We ran DFT-r2SCAN on Th2Se5 (thorium selenide) [Pbcn, orthorhombic] and found that its volume is 24.7 Å³/atom. Experimentally, it has a volume of 24.07 Å³/atom (diffraction).
We ran DFT-HSE06 on Ba2SeO5 [Pnma, orthorhombic] and found that its magnetic moment is 0.00 μB/atom.
We ran DFT-r2SCAN on the (101) face of Cu4CdGe2S7 [Cc, monoclinic] (remark: may be polar) and found that its surface energy is 0.50 J/m2.
When the (104) face of intermetallic Fe3CoAl4 [P4/mmm, tetragonal] is calculated with BEEF-vdW, on RPBE's structures, the adsorption energy of O by BEEF-vdW is -1.41 eV.
When neutral V_Mg in intermetallic ScMg2Ag [F-43m, cubic] is calculated with DFT-r2SCAN, the change of the net moment by a vacancy is 0.00 μB.
We ran r²SCAN+rVV10 on KAg2TaSe4 (potassium silver tantalum selenide) [Ama2, orthorhombic] and found that its formation energy is -0.73 eV/atom.
When BaSn2P2 (barium tin phosphide) [R-3m, rhombohedral] is calculated with DFT-r2SCAN, the formation energy is -0.59 eV/atom.
We ran DFT-r2SCAN on Pb2TeO5 [C2/c] and found that its volume is 14.8 Å³/atom. Experiment gives Pb2TeO5 (C2/c) a volume of 14.66 Å³/atom (diffraction).
When the (013) face of intermetallic Ti3W13 [Amm2, orthorhombic] is calculated with DFT-r2SCAN, the surface energy is 3.58 J/m2.
When the (1-11) face of Ni8GeSi7 [P-1, triclinic] is calculated with DFT-r2SCAN (remark: on (1−11), with the saddle 0.28 eV below the gas), the barrier to splitting gaseous H2S in r2SCAN is 0.00 eV.
When ScAsTe3 [P21/m, monoclinic] is calculated with DFT-HSE06, the theoretical band gap is 0.95 eV.
When AuCu3-type LuPt3 is calculated with DFT-r2SCAN, the magnetic moment is 0.00 μB/atom.
We ran DFT-HSE06 on Tl4SnI6 (thallium tin iodide) [P4/mnc, tetragonal] and found that its theoretical band gap is 1.88 eV.
When intermetallic TiGa2 [I41/amd, tetragonal] is calculated with DFT-PBEsol, the shear modulus is 77 GPa and the Young's modulus is 189 GPa.
We ran the study of a defect (r²SCAN, against HSE06's band edges) on Fe_i in PtGe64 (platinum germanide) [R-3m, rhombohedral] and found that its defect's formation energy in mid-gap, under the growth that favours it is 2.27 eV and its interstitial's formation energy in mid-gap, from its element is 2.17 eV.
When the (010) face of HfZr2N (hafnium zirconium nitride) [Cmc21, orthorhombic] is calculated with DFT-r2SCAN, the adsorption energy of H by r2SCAN is -1.20 eV.